* tetragonal Ba2ZrTiN4 [P4mm, No. 99], +2.4% biaxial strain in the (001) plane, other dimensions held: DD-RSH-CAM calculated direct band gap 2.434 eV
* tetragonal RbLiCdTe2 [I-4m2, No. 119]: GGA-PBEsol calculated direct band gap 1.373 eV
* trigonal InGaAlN3 [P3m1, No. 156], at 10 GPa: HSE calculated direct band gap 2.136 eV
* orthorhombic Cd5Se3Te2 [Imm2, No. 44], +0.8% biaxial strain in the (010) plane: GGA-PBEsol calculated direct band gap 0.407 eV [experiment: CdSe0.6Te0.4 (hexagonal, P63mc): band gap = 1.55 eV (film, optical absorption)]
* rhombohedral chromium hexafluoride (CrF6) [R-3, No. 148], at 2 GPa: DFT-LDA calculated direct band gap 1.829 eV
* rhombohedral MgCd3SSe3 [R3m, No. 160], +2% biaxial strain in the (0001) plane: DD-RSH-CAM calculated direct band gap 2.319 eV
* monoclinic Rb2H2Te [C2/c, No. 15]: HSE calculated direct band gap 3.990 eV
* rhombohedral Sr2LaNbO6 [R-3, No. 148], on the lattice of Ba2LaNbO6: GGA-PBEsol calculated direct band gap 3.425 eV
* zinc gallate spinel, +3% uniaxial strain along [110]: mBJ calculated direct band gap 4.489 eV
* Na2AlGaS4 [I-4]: GGA-PBEsol calculated direct band gap 3.060 eV
* tetragonal perovskite barium metaplumbate, +2% biaxial strain in the (100) plane: r2SCAN+rVV10 calculated direct band gap 0.234 eV
* Y2In2GaN5 [R-3m], -1.5% biaxial strain in the (10-10) plane: evGW0@r2SCAN calculated direct band gap 2.244 eV
* B1 aluminum nitride: r²SCAN calculated direct band gap 6.622 eV [experiment: AlN (F-43m): smallest direct gap = 5.93 eV (film, spectroscopic ellipsometry)]
* tetragonal MgAl2GeN4 [I-42m, No. 121]: r²SCAN calculated direct band gap 3.956 eV
* rhombohedral silver hexafluoroantimonate (AgSbF6) [R-3, No. 148], at 3 GPa: HISS calculated direct band gap 5.030 eV
* trigonal Sc2GeSb2Te7 [P-3m1, No. 164], +2% biaxial strain in the (0001) plane: B3PW91 calculated direct band gap 1.373 eV